Formula; Symmetry; Case; measured; Functional; Volume [Å³/atom]
AlBN2; Cm; biaxially strained by -1.5% in the (001) plane; -; r²SCAN+rVV10; 9
trigonal BaSi2; -; biaxially strained by -1.5% in the (10-10) plane; unstrained BaSi2 (P-3m1): volume 25.20 Å³/atom (diffraction); SevenNet-0 (machine-learned potential); 26
chalcopyrite CdGeP2; I-42d; uniaxial strain ∥ [001]: -1.5%; unstrained CdGeP2 (I-42d): volume 22.15 Å³/atom (diffraction); PBEsol; 22
TaSe2; P-6m2; -1% biaxial strain in the (0001) plane; unstrained TaSe2 (P63/mmc): volume 21.75 Å³/atom (diffraction); rVV10; 22
Ag2ICl; P4/mmm; -; -; PBEsol; 24
WMgS4; P2/c; -; -; PBEsol; 20
Ga2SSe2; Imm2; -; -; PBEsol+D4; 23
ScTlF6; R-3; -; -; PET-MAD-S 1.6 (machine-learned potential); 15
Pd8B3C; P422; -; -; PBEsol; 12
Ni2IrNb3; P4/mmm; -; -; LDA; 14
In4Te3; R-3m; -; In4Te3 (Pnnm): volume 31.62 Å³/atom (diffraction); LDA; 29
SnHgCuAgS4; I-4; biaxially strained by +0.5% in the (100) plane; -; r2SCAN; 23